At the GGA-PBEsol level, BaPbZr2O6 (Pmm2) (uniaxial [001] strain of +0.5%) shows a hole mass (harmonic mean over directions) of 0.704 m_e, an energy relative to the unstrained cell of 0.183 meV/atom and a uniaxial stress, positive in tension of 0.934 GPa.
According to LDA, In2SbBi (P4mm) (+1.5% uniaxial strain along [100]) has a density of states within about 0.2 eV of the Fermi level of 0.292 states/eV per atom and a mean Fermi velocity of 6.420 10⁵ m/s.
At the revPBE level, PtAu (P-6m2) shows a lowest optical phonon at the zone centre (negative if imaginary) of 34.08 cm⁻¹.
At the GGA-PBE level, ordered In0.25Ga0.25Al0.5P (P-4m2) shows a volume of 22.1 Å³/atom.
According to rSCAN, a sheet of NbSnS2Se2 (on the lattice of VSnS2Se2) has a density of states within about 0.2 eV of the Fermi level of 0.365 states/eV per atom.
According to MS2, Ta2PSbS2 (Cm) ([010], [100] shear strain component = +2.25%) has a density of states within about 0.2 eV of the Fermi level of 0.324 states/eV per atom.
According to GGA-PBEsol, ZrNb5CN5 (P3m1) (+3% strain along [11-20], no Poisson relaxation) has a density of states within about 0.4 eV of the Fermi level of 0.303 states/eV per atom, an energy relative to the unstrained cell of 15.96 meV/atom and a uniaxial stress, positive in tension of 15.94 GPa.
At the r²SCAN level, bismuth thiophosphate (Cmcm) shows a volume of 26.3 Å³/atom. In experiments on BiPS4 (Ibca), the volume is 24.13 Å³/atom (diffraction).
At the HSEsol level, gallium borate (R-3c) (constrained to the InBO3 lattice) shows a calculated smallest direct gap of 3.295 eV.
According to PBE0@PBE, a sheet of CdS has a calculated band gap of 2.33 eV.
According to AM05, SnPbO3 (Amm2) (biaxially strained by -3.6% in the (001) plane) has a volume of 13.6 Å³/atom. Measurements on unstrained SnPbO3 (Fd-3m) find a volume of 15.39 Å³/atom (diffraction).
According to LDA, hexagonal WO3 (P6/mmm) has a bulk modulus of 193 GPa. Experiment gives WO3 (P21/c) a bulk modulus of 27 GPa.
At the LDA (VWN) level, WMo2 (P-3m1) (uniaxial [0001] strain of +3%) shows a density of states within about 0.2 eV of the Fermi level of 0.577 states/eV per atom and a mean Fermi velocity of 7.429 10⁵ m/s.
At the GGA-PBE level, HfZrO4 (I41/a) (-0.8% uniaxial strain along [001]) shows an energy relative to the unstrained cell of 0.685 meV/atom and a uniaxial stress, positive in tension of -2.146 GPa.
At the rev-vdW-DF2 level, h-boron nitride shows a lattice constant a of 2.512 Å, a lattice constant c of 6.584 Å, a density of 2.291 g/cm³, a mean distance to the nearest neighbour of 1.450 Å and a shortest distance from B to another atom of 1.450 Å. Experimentally, BN (P63/mmc) has a = 2.5, c = 6.66 Å (hexagonal (h-BN)) and a density of 2.25 g/cm³ (layered, graphite-like).
According to r²SCAN, ordered Zr0.25Ti0.75O2 (P2) has a calculated smallest direct gap of 3.173 eV.
At the MACE-MPA-0 (machine-learned potential) level, CuS (P63mc) (remark: doubtful: it includes the strain energy of another functional's geometry) shows an energy of formation of -0.15 eV/atom. When CuS (hexagonal, P63/mmc) is measured, the formation enthalpy is -0.275 eV/atom.
According to r²SCAN, ScBiO3 (P63/mmc) has a volume of 15.3 Å³/atom. In the lab, ScBiO3 (C2) shows a volume of 13.73 Å³/atom (diffraction).
According to mBJ, ordered In0.25Al0.75Sb (Amm2) (constrained to the GaAl3Sb4 lattice) has a calculated band gap of 1.38 eV.
At the HSE06 level, an ultrathin sheet of NbMo2ReS8 shows an electron affinity of 4.34 eV.
According to PET-OMat-S (machine-learned potential), Co3PtSi4 (R3) has a volume of 11.8 Å³/atom.
At the GGA-PBEsol level, an ultrathin sheet of tungsten disulfide shows a lowest optical phonon at the zone centre (negative if imaginary) of 295.2 cm⁻¹.
At the LDA level, AuInHf2O6 (P4/mmm) (remark: doubtful: it includes the strain energy of another functional's geometry) shows an energy of formation of -2.31 eV/atom.
At the CHGNet 0.3.0 (machine-learned potential) level, PdAuSn2 (P-3m1) (uniaxial [0001] strain of +2%) shows an energy relative to the unstrained cell of 0.851 meV/atom and a uniaxial stress, positive in tension of 0.543 GPa.
According to HSE06@PBE, ordered Al0.75Ga0.25Sb0.5As0.5 (Fmm2) has a calculated band gap of 1.08 eV.
According to HSE06@PBE, Ba2ZrSnO6 (Fm-3m) has a calculated smallest direct gap of 5.633 eV. In experiments on BaZr0.5Sn0.5O3 (alloy, Pm-3m), the band gap is 4.2 eV (UV-vis diffuse reflectance at room temperature).
At the SCAN level, Hf2NbO6 (P-3m1) shows a density of states within about 0.2 eV of the Fermi level of 0.681 states/eV per atom.
At the SevenNet-l3i5+D3(BJ) (machine-learned potential) level, Zn4HfSiO8 (I-4) shows an energy of formation of -2.10 eV/atom.
At the GGA-PBE level, tetragonal PbTiO3 (P4mm) (+2% biaxial strain in the (110) plane) (remark: doubtful: it relaxed to a cell whose proportions differ from the given one's by over 8%) shows a calculated smallest direct gap of 2.789 eV.
According to GGA-PBEsol, Mg2Ge2N3Cl3 (R3) (+2.4% biaxial strain in the (10-10) plane) has a calculated band gap of 1.68 eV.
According to MACE-MPA-0 (machine-learned potential), BaSnHf2O6 (P4/mmm) has an elastic constant C44 of 57.01 GPa, a Poisson's ratio (Hill average) of 0.300, a longitudinal speed of sound in a polycrystal of 5.786 km/s, a transverse speed of sound in a polycrystal of 3.093 km/s and an elastic Debye temperature of 421.2 K.
According to GFN1-xTB (tight binding), ordered Si0.5Ge0.25Sn0.25 (P-4m2) has a lowest optical phonon at the zone centre (negative if imaginary) of 38.73 cm⁻¹.